Simulation summary

NaMo3S3 (P63/m); DFT-r2SCAN; density 4.96 g/cm³; energy above competing phases 12 meV/atom; cohesive energy 4.69 eV/atom; states at Fermi level 0.03 per eV per atom
BiCaLi (P4/nmm, tetragonal); r2SCAN with spin-orbit coupling; band gap by r2SCAN with spin-orbit coupling 0.52 eV
BeNiO₆Y₂ (Fm3̄m, cubic); r2SCAN+U; volume 9 Å³/atom
L12 FePd3 (Pm-3m); DFT-PBE; magnetic moment 1.1 μB/atom [experiment: saturation moment per atom = 1.09 μB (experimental moment per formula unit)]